{"compound": "Zr6N5", "space_group": "C2/m", "method": "r2SCAN", "theoretical density [g/cm^3]": 7.06, "energy relative to competing phases [meV atom⁻¹]": -1, "cohesive energy of the solid [eV per atom]": 7.07, "density of states at the Fermi level [per eV per atom]": 0.38}
{"compound": "Pd₃Ta₂(001)", "space_group": "I4/mmm", "method": "r2SCAN", "work function [eV]": 4.22}
{"compound": "hexagonal lanthanum oxysulfide", "system": "pH: 7", "method": "a Pourbaix diagram (r2SCAN, with tabulated energies of ions and oxides)", "Pourbaix decomposition energy at pH 7 and 1.23 V [eV per atom]": 1.91, "atomic fraction lost to dissolution or gas evolution at pH 7 and 1.23 V (excluding O and H) [%]": 100, "volume of oxygen-bearing solid decomposition products relative to the original volume at 1.23 V and pH 7": 0.0}
{"compound": "LiFeSi3O8", "space_group": "P-1", "method": "r2SCAN+U", "theoretical density [g/cm^3]": 2.86, "energy relative to competing phases [meV atom⁻¹]": 38}
{"compound": "Cu₂LaGe₂(112)", "space_group": "I4/mmm", "method": "RPBE", "remark": "on (112), next to Cu, Ge and La", "dissociative adsorption barrier of gas-phase N₂ (RPBE) [eV]": 2.68, "DFT-RPBE N₂ dissociation barrier relative to the adsorbed molecule [eV]": 2.77, "N₂ dissociation TS energy (RPBE) [eV]": 2.628}
{"compound": "ZrHf₄C₄(001)", "space_group": "I4/m", "method": "r2SCAN", "γ_surf [J/m2]": 1.86}
{"compound": "Ca(SeCN)2", "space_group": "C2/c", "method": "DD-RSH-CAM", "calculated fundamental gap at the DD-RSH-CAM level [eV]": 5.29}
{"compound": "NaGeSb", "space_group": "P6₃mc", "method": "r2SCAN", "magnetization M [Bohr magnetons per atom]": 0.00}
{"compound": "Hf₅Ga₂N₃", "space_group": "R3̄m", "system": "dilute-limit P incorporation", "method": "r2SCAN", "ΔH_sol(P on N site) [eV]": -0.56, "solution energy of P on the N site at saturation [eV]": 1.69, "P_N defect relaxation volume ΔV_rel [Å³]": 12.8}
{"compound": "Er3CuGa2Al3", "space_group": "P-62m", "method": "r2SCAN", "remark": "4f levels left out", "calculated band gap [eV]": 0.00}
{"compound": "Al₁₆Bi₈Se₃₁S", "space_group": "P1", "method": "HSEsol", "magnetization M [Bohr magnetons per atom]": 0.00}
{"compound": "α-gallium oxide", "space_group": "R3̄c", "system": "neutral V_{Ga} center, Ga-rich", "method": "r2SCAN", "ΔEf [eV]": 9.68}
{"compound": "SnAgEr(202̄3)", "space_group": "P6₃mc", "method": "r2SCAN", "γ_surf [J/m2]": 1.26}
{"compound": "Al₃GaP₄", "space_group": "P4̄3m", "method": "DD-r2SCANH with spin-orbit coupling", "DD-r²SCANH direct–fundamental gap difference Eg,dir − Eg [eV]": 0.00}
{"compound": "ZnBa₃O₄", "space_group": "R3̄c", "method": "HSE06", "magnetization M [Bohr magnetons per atom]": 0.00}
{"compound": "La5Ge3", "space_group": "P63/mcm", "method": "r2SCAN", "theoretical density [g/cm^3]": 6.17, "energy relative to competing phases [meV atom⁻¹]": 39, "cohesive energy of the solid [eV per atom]": 4.73, "density of states at the Fermi level [per eV per atom]": 0.68}
{"compound": "Nb₂K₄O₇", "space_group": "C2/m", "method": "r2SCAN0", "magnetization M [Bohr magnetons per atom]": 0.00}
{"compound": "L12 titanium trialuminide", "system": "Oᵢ center", "method": "r2SCAN", "binding energy Eb of one inserted O atom [eV]": 2.88, "volume occupied by a single inserted O atom [Å³]": 11.9, "change in total magnetic moment of the cell on adding one O atom [Bohr magnetons]": 0.00}
{"compound": "Sn₃Sr₂O₈", "space_group": "P6₃mc", "method": "r2SCANh", "magnetization M [Bohr magnetons per atom]": 0.00}
{"compound": "YRh16Pt7", "space_group": "Cm", "system": "(001) surface", "method": "r2SCAN", "γ_surf [J/m2]": 2.11}
{"compound": "Mn3Co4Si", "space_group": "R-3m", "system": "(11-20) surface", "method": "r2SCAN", "γ_surf [J/m2]": 2.44}
{"compound": "GaY₆Se₅(101̄)", "space_group": "C2/m", "method": "r2SCAN+rVV10", "γ_surf [J/m2]": 0.82}
{"compound": "SnSc₂Te₄", "space_group": "C2/m", "method": "HSE06", "calculated direct gap Eg^dir [eV]": 1.06, "calculated Eg (with SOC) [eV]": 0.33}
{"compound": "polarite (BiPbPd₂)", "system": "(001) facet", "method": "the study of adsorption in the RPA (on RPBE's orbitals and structures)", "energy of on-top CO relative to the most favourable alternative site in the random-phase approximation [eV]": -0.20}
{"compound": "Mn₃Ni₂O₈(100)", "space_group": "C2/m", "method": "r2SCAN+U+rVV10", "E_vac − E_VBM [eV]": 5.91}
{"compound": "Au₁₆PdY₁₅", "space_group": "Fm3̄m", "method": "r2SCAN", "frequency of the softest optical mode at the Brillouin-zone center [cm^-1]": 6, "highest Γ-point phonon frequency without LO–TO splitting [cm^-1]": 183}
{"compound": "SnZnCu₂TeSe₃(023)", "space_group": "P1", "method": "r2SCAN+rVV10", "remark": "may be polar", "γ_surf [J/m2]": 0.57}
{"compound": "stannite ZnCu₂SiTe₄", "system": "neutral V_{Te} center, Te-rich", "method": "r2SCAN", "ΔEf [eV]": 2.53}
{"compound": "B2 IrSc", "method": "r2SCAN", "modulus of rigidity (G) [GPa]": 79, "Young modulus [GPa]": 206}
{"compound": "Ca₅Ge₂N₆(112̄)", "space_group": "C2/c", "method": "r2SCAN+rVV10", "E_vac − E_VBM [eV]": 3.62}
{"compound": "Ti₂Hf₂C₃(001)", "space_group": "C2/m", "method": "r2SCAN", "remark": "on (001), with the saddle 1.07 eV below the gas", "dissociative adsorption barrier of gas-phase H₂O (r2SCAN) [eV]": 0.00}
{"compound": "Ge5As2Te8", "space_group": "P-3m1", "system": "(0001) surface", "method": "r2SCAN+D4", "γ_surf [J/m2]": 0.13}